First-principles data

When CdMn₂GeO₆ [No. 146] is calculated with r²SCAN, the largest on-site spin moment is 4.445 μB.

We ran TPSSh on SiO₂ [No. 19] and found that its calculated energy band gap is 7.08 eV. Experimentally, SiO2 (quartz, P3121) has a band gap of 9.3 eV (single crystal, 298 K, indirect).

We ran HSE06 on In₄AlPBi₄ [No. 44] (with the lattice vectors of In₄AlPSb₄) and found that its calculated energy band gap is 0.00 eV.

We ran HSE06 on Au₈In₂SnPbSb₄ [No. 65] (+3% [100]/[010] shear strain) and found that its near-Fermi-level density of states (DOS, window half-width ≈ 0.4 eV) is 0.378 states/eV per atom, its strain energy is -0.229 meV atom⁻¹ and its tangential stress is -0.090 GPa.

When InTlF₆ [No. 148] (with the lattice vectors of BiTlF₆) is calculated with r²SCAN, the average electron effective mass is 0.51 m₀.

We ran r²SCAN on Rb₂NaLaF₆ [No. 87] and found that its average electron effective mass is 0.52 m₀.

We ran r²SCAN on MoMnCrO6 [P312] (remark: not the ground state) and found that its volume per atom is 9.9 Å³/atom.

We ran HISS+SOC on C₇H₅P [No. 7] and found that its average electron effective mass is 1.88 m₀.

When LiSc₂BiO₆ [No. 146] (biaxially strained by -1.5% in the (0001) plane) is calculated with PET-OMAD-S (machine-learned potential), the strain energy is 4.117 meV atom⁻¹ and the ⟨σ∥⟩ (tension positive) is -3.811 GPa.

We ran rVV10 on NbSn₂S₆ [No. 148] and found that its volume per atom is 23.1 Å³/atom.

When La4GeAsTe2 [P2/m] (+1% biaxial strain in the (010) plane, other dimensions held) is calculated with HSE06, the near-Fermi-level density of states (DOS, window half-width ≈ 0.2 eV) is 0.290 states/eV per atom, the strain energy is 2.856 meV atom⁻¹ and the ⟨σ∥⟩ (tension positive) is 1.369 GPa.

We ran PET-OMat-S (machine-learned potential) on BaFeS₂O₈ [No. 164] (ε_[0001] = -1.5%, uniaxial) and found that its volume per atom is 15.0 Å³/atom.

We ran PBEsol+DMFT on SnPtNi₆ [No. 123] and found that its largest paramagnetic-state d-shell local moment at long times is 0.361 μB, its largest equal-time local magnetic moment of any d shell is 1.059 μB and its quasi-particle mass in units of the bare band mass is 1.928.

When In₄Ga₃P₆Sb [No. 160] is calculated with GGA-PBEsol, the elastic tensor component C44 is 31.37 GPa, the isotropic Poisson ratio (VRH) is 0.281, the empirical Vickers hardness estimate is 5.201 GPa, the aggregate compressional wave velocity VP is 4.871 km s⁻¹, the polycrystalline shear wave velocity is 2.689 km s⁻¹ and the Debye characteristic temperature from elastic data is 308.0 K.

We ran HSE06 on ordered LiBa₀.₅Sr₀.₂₅Ca₀.₂₅P [No. 12] and found that its smallest first-neighbour distance of lithium is 2.512 Å and its largest Li–ligand distance in the first coordination shell is 2.602 Å.

We ran r²SCAN on Mn₃Ni₂IrSi₆ [No. 12] and found that its volume per atom is 11.1 Å³/atom.

We ran GGA-PBEsol on MnRu₂Co₃ [No. 12] (remark: doubtful) and found that its volume per atom is 11.3 Å³/atom.

We ran TM on CaAg2Ge2 [I4/mmm] (+4.5% biaxial strain in the (001) plane, other dimensions held) and found that its near-Fermi-level density of states (DOS, window half-width ≈ 0.2 eV) is 0.315 states/eV per atom, its strain energy is 37.93 meV atom⁻¹ and its ⟨σ∥⟩ (tension positive) is 6.033 GPa.

When GeF₄ [No. 217] is calculated with r²SCAN+D3(BJ) (remark: doubtful: two programs disagree under rev-vdW-DF2), the volume per atom is 14.5 Å³/atom. In experiments on it, the volume is 16.50 Å³/atom (diffraction).

We ran r²SCAN+rVV10 on YSc6InN8 [C2/m] (remark: doubtful: it includes the strain energy of another functional's geometry) and found that its ΔHf is -1.94 eV atom⁻¹.

When SbSe₂ [No. 12] (biaxially strained by +3% in the (001) plane) is calculated with r²SCAN+D3(BJ), the calculated energy band gap is 0.95 eV.

When Ge5C [Fmmm] (on the lattice of Si5C) is calculated with optB88-vdW, the near-Fermi-level density of states (DOS, window half-width ≈ 0.4 eV) is 0.158 states/eV per atom.

We ran r²SCAN on L12 CrPd3 [Pm-3m] (-0.8% biaxial strain in the (001) plane) and found that its mass per unit volume is 10.49 g/cm3, its mean nearest-neighbour (NN) spacing is 2.732 Å, its smallest first-neighbour distance of chromium is 2.732 Å, its largest Cr–ligand distance in the first coordination shell is 2.758 Å and its perpendicular strain ε⊥ along the (001) normal is 1.107 %.

We ran WC on BaAu [No. 62] and found that its near-Fermi-level density of states (DOS, window half-width ≈ 0.2 eV) is 0.620 states/eV per atom.

When RbCrTeO₆ [No. 149] (under 10 GPa) is calculated with mBJ, the calculated energy band gap is 1.88 eV.

When La₃RuSn [No. 221] (under 2 GPa) is calculated with r²SCAN, the unit-cell edge length a is 5.372 Å, the mass per unit volume is 6.816 g/cm3, the mean nearest-neighbour (NN) spacing is 2.909 Å, the smallest first-neighbour distance of ruthenium is 2.686 Å, the largest Ru–ligand distance in the first coordination shell is 2.686 Å and the relative volume change is -3.246 %.

We ran HSE06 on YSc2As3 [I4/mmm] (on the lattice of YSc2Sb3) and found that its near-Fermi-level density of states (DOS, window half-width ≈ 0.2 eV) is 0.045 states/eV per atom.

We ran SevenNet-0 (machine-learned potential) on Y₅Sn₃ [No. 193] and found that its volume per atom is 28.8 Å³/atom. When it is measured, the volume is 28.03 Å³/atom (diffraction).

We ran vdW-DF-C09 on ordered Mg₀.₁₂₅Zn₀.₈₇₅O [No. 8] (biaxially strained by +0.8% in the (100) plane) and found that its mh* (harmonic average over directions) is 0.612 m₀.

We ran GGA-PBEsol on YSbSe₃ [No. 9] and found that its mass per unit volume is 5.869 g/cm3, its mean nearest-neighbour (NN) spacing is 2.693 Å, its unit-cell edge length a is 10.47 Å, its b-axis length is 7.150 Å, its cell length c is 7.218 Å and its angle β between the conventional lattice vectors a and c is 110.4 degrees.

We ran PET-OMAD-S+D3(BJ) (machine-learned potential) on ordered Bi₂Te₁.₅S₁.₅ [No. 8] (remark: without LO-TO splitting) and found that its highest Γ-point phonon frequency is 245 cm⁻¹.

We ran evGW@r²SCAN on ordered AlI₀.₅Br₀.₅ [No. 12] (with the lattice vectors of Ga₂IBr) and found that its calculated minimum direct energy gap is 1.997 eV.